{"compound": "sodium gold telluride (NaAuTe)", "space_group": "P6_3/mmc", "system": "(11-20) slab, 9.4 Å film", "method": "PBE", "IP [eV]": 5.15}
{"compound": "chalcopyrite ZnGeAs2(110)", "space_group": "I-42d", "system": "7.9 Å film", "method": "PBE", "remark": "doubtful: it includes the strain energy of another functional's geometry", "surface energy per unit area [J/m²]": 0.54}
{"compound": "InCu3O2", "space_group": "R-3m", "method": "MACE-MPA-0 (machine-learned potential)", "remark": "without LO-TO splitting", "highest phonon wavenumber at q = 0 (without LO–TO splitting) [1/cm]": 610}
{"compound": "ordered Ge0.5Sn0.5O2(001)", "space_group": "P2_1/c", "system": "10.3 Å film", "method": "PBE", "CBM depth below vacuum [eV]": 6.10}
{"compound": "W2HfMoS4Se4", "space_group": "Pm", "system": "isolated sheet, 1 layer", "method": "LDA", "work function Φ [eV]": 5.89}
{"compound": "ordered PbS0.2Se0.8(100)", "space_group": "Immm", "system": "8.7 Å film", "method": "PBE", "IP [eV]": 4.77}
{"compound": "B2 CoAl", "space_group": "Pm-3m", "system": "(110) surface, 8.0 Å film", "method": "PBE", "work function Φ [eV]": 5.01}
{"compound": "InBP2", "space_group": "R3m", "system": "(11-20) surface, 3.6 Å film", "method": "PBEsol", "average nearest-neighbor distance [Å]": 2.036, "film thickness t from the outermost nuclear positions [Å]": 2.686, "minimum distance between any two atoms [Å]": 1.864}
{"compound": "Cs2HfF6", "space_group": "P-3m1", "method": "HSE06", "calculated E_gap [eV]": 9.32}
{"compound": "ordered TiSe0.5S0.5", "space_group": "Imm2", "method": "PBEsol", "formation energy per atom [eV atom⁻¹]": -1.42}
{"compound": "FeB-type HfSi", "method": "PBEsol", "DOS within ~0.2 eV of E_F [states/eV per atom]": 0.227}
{"compound": "GaNb4Se8", "space_group": "F-43m", "method": "GFN1-xTB (tight binding)", "DOS within ~0.4 eV of E_F [states/eV per atom]": 0.952}
{"compound": "PbSiCS", "space_group": "R3m", "system": "sheet, 1 layer", "method": "PBE+D3(BJ)", "remark": "doubtful", "IP [eV]": 4.50}
{"compound": "zirconium titanium niobium nitride (Zr2Ti2NbN5)", "space_group": "Immm", "system": "(010) slab, 4.4 Å film", "method": "r²SCAN", "DOS within ~0.2 eV of E_F [states/eV per atom]": 0.570}
{"compound": "gold indium telluride (AuInTe2)", "space_group": "P3m1", "system": "(11-20) slab, 6.9 Å film", "method": "LDA", "CBM depth below vacuum [eV]": 4.35}
{"compound": "ordered PbSe0.8Te0.2", "space_group": "C2/m", "method": "PBEsol", "volume per atom [Å3/atom]": 29.4}
{"compound": "tetragonal AgGaS2(110)", "system": "6.1 Å film", "method": "PBE+D3(BJ)", "IP [eV]": 6.00}
{"compound": "Sr3Ca4La", "space_group": "Im-3m", "method": "PBE", "formation energy per atom [eV atom⁻¹]": 0.03}
{"compound": "Hf2CSn MAX phase", "space_group": "P6_3/mmc", "system": "In_Sn center, 1 in 8", "method": "PBEsol", "substitution energy E_sub [eV]": 0.17}
{"compound": "rock salt LaS(001)", "system": "11.6 Å film", "method": "PBEsol", "surface energy per unit area [J/m²]": 0.69}
{"compound": "tantalum molybdenum silicide (Ta2MoSi6)", "space_group": "C222", "system": "(001) slab, 19.6 Å film", "method": "PBEsol", "average nearest-neighbor distance [Å]": 2.543, "film thickness t from the outermost nuclear positions [Å]": 17.47, "minimum distance between any two atoms [Å]": 2.512}
{"compound": "In2GaAl2P5", "space_group": "Cm", "system": "(010) surface, 7.9 Å film", "method": "PBEsol", "calculated direct band gap [eV]": 1.525}
{"compound": "W2MoGe6", "space_group": "C222", "method": "PBEsol", "formation energy per atom [eV atom⁻¹]": -0.03}
{"compound": "platinum palladium silicide (PtPdSi)", "space_group": "Amm2", "system": "neutral Pd_Si center (next to 4 Pd and 5 Pt), 36-atom cell, from the pure elements", "method": "PBEsol", "formation energy E_f [eV]": 2.85}
{"compound": "tin silicide (SnSi2)", "space_group": "I-4m2", "method": "PBE", "volume per atom [Å3/atom]": 25.2}
{"compound": "R-Nb2O5(100)", "space_group": "C2/m", "system": "12.9 Å film", "observed": "bulk Nb2O5 (orthorhombic T-phase, Pbam): band gap = 3.42 eV (powder, UV-vis spectroscopy)", "method": "RPBE", "calculated direct band gap [eV]": 2.178}
{"compound": "MnP-type NiSi(100)", "space_group": "Pnma", "system": "10.3 Å film", "method": "r²SCAN", "DOS within ~0.2 eV of E_F [states/eV per atom]": 0.383}
{"compound": "GeSi7", "space_group": "P-42m", "system": "As substituting for Ge, under -2.25% of biaxial strain in the (001) plane, 1 in 4", "method": "r²SCAN", "calculated largest E_g near the Fermi energy [eV]": 0.246, "calculated HOMO-LUMO gap [eV]": 0.000}
{"compound": "SiO2", "space_group": "P1", "observed": "SiO2 (amorphous, fused silica): band gap = 9.0 eV (298 K)", "method": "HSE06@PBE", "calculated largest E_g near the Fermi energy [eV]": 7.543, "calculated HOMO-LUMO gap [eV]": 7.543}
{"compound": "indium aluminum nitride (InAl2N3)", "space_group": "P3m1", "system": "neutral V_N center (site 3 of 6), 36-atom cell", "method": "PBE", "total magnetic moment per cell [μB]": 1, "maximum site-projected spin moment [μB]": 0.153}
{"compound": "Ga6As5Sb", "space_group": "R3", "method": "PBEsol", "calculated HOMO-LUMO gap [eV]": 0.097}
{"compound": "ordered Mg0.375Zn0.625O", "space_group": "Cm", "system": "Al_Zn center (site 2 of 4), 1 in 10", "method": "PET-OMat-S+D3(BJ) (machine-learned potential)", "substitution energy E_sub [eV]": -2.50}